Task: estimate the DFT-LDA result for WMoS4 in R3m (+1.2% biaxial strain in the (0001) plane).
Answer: calculated band-gap energy 0.6 eV
When Mo0.5W0.5S2 (R3m) is measured, the band gap is 2.2 eV (nanostructure, 1 layer, 295 K, scanning tunnelling spectroscopy).

Q: What does DFT (PBE) give for Sn3Si5 in P3m1 (on the lattice of Ge3Si5)?
A: The calculated band-gap energy is 0.0 eV.

Task: estimate the r2SCAN meta-GGA result for rhombohedral InAlNSb in #160 (-2% biaxial strain in the (0001) plane).
Answer: calculated band-gap energy 0.0 eV

Q: What does DFT (PBE) give for monoclinic Ge8S3Se2Te3 in #12 (at 6 GPa)?
A: The calculated band-gap energy is 0.0 eV.

Task: estimate the DFT-LDA result for BaSrRu2O6 in Imm2.
Answer: calculated band-gap energy 0.0 eV

Task: estimate the DFT-LDA result for Sr4ScNbO8 in C2/m.
Answer: calculated band-gap energy 2.3 eV

Task: estimate the HSE06@PBE result for orthorhombic BaCl2.
Answer: calculated band-gap energy 6.5 eV

Q: What does HSE06@PBE give for hexagonal Ga4SeS3 in #187?
A: The calculated band-gap energy is 2.1 eV.